Calculated properties

## magnesium mercury selenide Mg3Hg2Se5 (I-4m2, tetragonal), +1.5% biaxial strain in the (001) plane, other dimensions held
hybrid DFT (HSE06) results
theoretical minimum vertical band gap: 1.378 eV
energy difference ΔE with respect to the unstrained lattice: 4.298 meV/atom
average of the two in-plane principal stresses (tension taken as positive): 1.528 GPa

## WMoS2Se2 (P-6m2, hexagonal)
rev-vdW-DF2 results
theoretical minimum vertical band gap: 0.643 eV
experiment: WMoS2Se2 (alloy, P63/mmc): optical gap = 1.74 eV (nanostructure, UV-Vis absorbance)

## In4AlP4Sb (Imm2, orthorhombic), at 1 GPa
HSEsol results
theoretical minimum vertical band gap: 1.000 eV
median energy of optical transitions: 4.584 eV

## C2I4O2Pt2 (C2/c, monoclinic), at 4 GPa
evGW@r²SCAN results
theoretical minimum vertical band gap: 3.049 eV

## cesium scandium bromide Cs2ScBr5 (P4/mmm, tetragonal)
HSE12s results
theoretical minimum vertical band gap: 4.415 eV

## SiH2F2 (C2/c, monoclinic)
rev-vdW-DF2 results
theoretical minimum vertical band gap: 6.426 eV

## Rb2Al2BiAsH2 (Pm), -1.6% uniaxial strain along [010]
hybrid DFT (HSE06) results
theoretical minimum vertical band gap: 1.977 eV
energy difference ΔE with respect to the unstrained lattice: 1.251 meV/atom
σ_uniaxial (tensile > 0): -0.943 GPa

## InGaAl8As4P6 (Pm, monoclinic)
hybrid DFT (HSE06) results
theoretical minimum vertical band gap: 2.108 eV
median energy of optical transitions: 5.420 eV

## Ca2Ta2O7 (Fd-3m), -1% biaxial strain in the (001) plane
hybrid DFT (HSE06) results
theoretical minimum vertical band gap: 3.764 eV
reciprocal of the direction-averaged inverse hole effective mass: 1.674 m0
energy difference ΔE with respect to the unstrained lattice: 2.902 meV/atom
average of the two in-plane principal stresses (tension taken as positive): -3.347 GPa

## BaSr2AlO4F (I4/mcm, tetragonal), -2.4% biaxial strain in the (110) plane
DFT-PBEsol results
theoretical minimum vertical band gap: 4.599 eV

## gallium aluminum antimonide Ga2Al5Sb7 (R3m, rhombohedral), +2% biaxial strain in the (0001) plane
optB88-vdW results
theoretical minimum vertical band gap: 0.280 eV

## N (P63/mmc)
GW (G0W0@HSE06) results
theoretical minimum vertical band gap: 14.08 eV
experiment: N2 (Pa-3): optical gap = 8.5 eV (film, 6 K, VUV absorption)